Simulation summary

We ran DFT-PBE on NbP2 (C2/m) and found that its mean atomic volume is 16 Å³ per atom.
We ran MACE-MPA-0 (machine-learned potential) on coesite (SiO2) (C2/c) (-4.5% biaxial strain in the (001) plane) and found that its mean atomic volume is 11 Å³ per atom. Experimentally, unstrained SiO2 (C2/c) has a volume of 11.39 Å³/atom (diffraction).
We ran DFT-PBEsol on trigonal Al2O6ScTi (No. 164) and found that its mean atomic volume is 10 Å³ per atom.
We ran DFT-PBEsol on L10 FePd (P4/mmm) (spins alternating (100) planes) and found that its mean atomic volume is 13 Å³ per atom.
We ran SevenNet-0 (machine-learned potential) on tetragonal HfO6Pb2Ti (No. 99) and found that its mean atomic volume is 14 Å³ per atom.
We ran PET-OMat-S (machine-learned potential) on ScNbGe4 (I422) and found that its mean atomic volume is 19 Å³ per atom.
When hexagonal La2O3 (P-3m1) (+2.25% biaxial strain in the (0001) plane) is calculated with PET-OMAD-S (machine-learned potential) (remark: doubtful: it relaxed to a cell whose proportions differ from the given one's by over 8%), the mean atomic volume is 16 Å³ per atom. Measurements on unstrained La2O3 (Ia-3) find a volume of 18.62 Å³/atom (diffraction).
We ran PET-OMat-S (machine-learned potential) on trigonal CrLiTe2 (No. 164) and found that its mean atomic volume is 23 Å³ per atom.
When rhombohedral Si7Sn3 (No. 160) (+0.75% biaxial strain parallel to (0001)) is calculated with GFN1-xTB (tight binding), the mean atomic volume is 25 Å³ per atom.
We ran DFT (LDA) on rhombohedral Ge3N8Si3 (No. 146) and found that its mean atomic volume is 10 Å³ per atom.
We ran PBE+D3(BJ) on Cd2SbBr (P3m1) (at 2 GPa) and found that its mean atomic volume is 29 Å³ per atom.
When orthorhombic IrO4Ta (No. 47) is calculated with DFT-PBEsol, the mean atomic volume is 11 Å³ per atom.
We ran DFT-r2SCAN on rhombohedral AlTa (No. 166) and found that its mean atomic volume is 17 Å³ per atom.
When monoclinic Al6Cu2Rh (No. 12) (under an applied pressure of 5 GPa) is calculated with PET-OMat-S (machine-learned potential), the mean atomic volume is 16 Å³ per atom.
We ran DFT-PBE on trigonal S (sulphur) (No. 152) (remark: doubtful) and found that its mean atomic volume is 32 Å³ per atom. In the lab, S (Fddd) shows a volume of 25.78 Å³/atom (diffraction).
We ran revPBE on alpha-tantalum hemicarbide (No. 164) (-0.5% biaxial strain parallel to (0001)) and found that its mean atomic volume is 14 Å³ per atom. Measurements on unstrained Ta2C (P-3m1) find a volume of 13.77 Å³/atom (293 K, diffraction).